DFT results

- CuCo4AlSe8 in #216, ε_[111] = -1.5%, uniaxial: PBE volume per atom 18 A^3/atom
- ordered Hf0.5Zr0.5O2 in #115: r2SCAN volume per atom 11 A^3/atom
- ordered Mg0.25Cd0.75S in #38, ε_[001] = -3%, uniaxial: PET-OMat-S (machine-learned potential) volume per atom 25 A^3/atom
- InSbSeTe2 in #8: PET-MAD-S 1.6+D3(BJ) (machine-learned potential) volume per atom 30 A^3/atom
- CsCl-type ruthenium aluminide: PBE volume per atom 14 A^3/atom [experiment: volume 13.39 Å³/atom (diffraction)]
- C54 titanium disilicide in #70, +2.25% (001) biaxial strain: PBE volume per atom 15 A^3/atom [experiment: unstrained TiSi2 (Fddd): volume 14.14 Å³/atom (diffraction)]
- ordered Sn0.5Si0.5O2 in #5, external pressure of 1.5 GPa: rigid-ion Morse (force field) (remark: doubtful: it relaxed to a cell whose proportions differ from the given one's by over 8%) volume per atom 19 A^3/atom
- Fe3Co2Ni in #123, -2.4% (001) biaxial strain: AM05 volume per atom 11 A^3/atom